{"compound": "cubic PbHfO3", "space_group": "Pm-3m", "method": "HSE06 hybrid DFT", "magnetic moment [μB per atom]": 0.00}
{"compound": "BaFeO3", "space_group": "Cm", "lab value": "BaFeO3 (cubic perovskite, Pm-3m): saturation moment per atom = 0.7 μB (powder, in a saturating field, magnetisation)", "method": "r2SCAN+U", "magnetic moment [μB per atom]": 0.00}
{"compound": "Ca1 Cl8 Pb3", "space_group": "R-3m", "method": "HSE06+D3", "magnetic moment [μB per atom]": 0.00}
{"compound": "Cr4 Li3 O8", "space_group": "R-3m", "method": "r2SCAN+U", "magnetic moment [μB per atom]": 0.00}
{"compound": "B2 S2 Se1", "space_group": "Cm", "method": "r2SCAN+rVV10", "magnetic moment [μB per atom]": 0.00}
{"compound": "Nb3 P7", "space_group": "Cm", "method": "r2SCAN meta-GGA", "magnetic moment [μB per atom]": 0.00}
{"compound": "AlB2-type ZrB2", "method": "DFT (PBE)", "magnetic moment [μB per atom]": 0.00}
{"compound": "Ag1 Cl6 Cs2 Na1", "space_group": "I4/mmm", "method": "HSEsol", "magnetic moment [μB per atom]": 0.00}
{"compound": "Be1 Cs2 Cu1 F6", "space_group": "Pc", "method": "r2SCAN meta-GGA", "remark": "the magnetic order is undecided", "magnetic moment [μB per atom]": 0.10}
{"compound": "Ir1 O6 Sr1 Tc1", "space_group": "P-31c", "method": "r2SCAN meta-GGA", "magnetic moment [μB per atom]": 0.00}
{"compound": "K2 Mn2 Te8 Y3", "space_group": "P-3m1", "method": "DFT (PBE)", "magnetic moment [μB per atom]": 0.60}
{"compound": "Ti4FeGeSb2", "space_group": "I4/mcm", "method": "r2SCAN meta-GGA", "magnetic moment [μB per atom]": 0.00}
{"compound": "Li1 Pd1 Tl1 Zr1", "space_group": "F-43m", "method": "r2SCAN+rVV10", "magnetic moment [μB per atom]": 0.00}
{"compound": "AlO(OH)", "space_group": "Cm", "method": "PBE0", "magnetic moment [μB per atom]": 0.00}
{"compound": "Rh4SbTe7", "space_group": "R3", "method": "r2SCAN meta-GGA", "magnetic moment [μB per atom]": 0.00}
{"compound": "Ge1 Ni2 Zn2", "space_group": "I4/mmm", "method": "r2SCAN meta-GGA", "magnetic moment [μB per atom]": 0.00}
{"compound": "NaSr2ScSe4", "space_group": "Cmmm", "method": "r2SCAN meta-GGA", "magnetic moment [μB per atom]": 0.00}
{"compound": "Ir1 Pb3 Rb1", "space_group": "P63/mmc", "method": "r2SCAN+rVV10", "magnetic moment [μB per atom]": 0.00}
{"compound": "Bi1 O2 Tl1", "space_group": "P21/m", "method": "DFT (PBEsol)", "magnetic moment [μB per atom]": 0.00}
{"compound": "Cd3 Ga1 Sb3", "space_group": "P212121", "method": "r2SCAN+rVV10", "magnetic moment [μB per atom]": 0.00}
{"compound": "Co1 Fe1 O5 P1", "space_group": "Pnma", "method": "r2SCAN+U", "magnetic moment [μB per atom]": 0.00}
{"compound": "GeSi2O6", "space_group": "C2", "method": "r2SCAN meta-GGA", "magnetic moment [μB per atom]": 0.00}
{"compound": "Te3 Ti1 Zr2", "space_group": "P63/mmc", "method": "r2SCAN meta-GGA", "magnetic moment [μB per atom]": 0.00}
{"compound": "hexagonal antiperovskite NaBa3N", "method": "DFT (PBE)", "magnetic moment [μB per atom]": 0.00}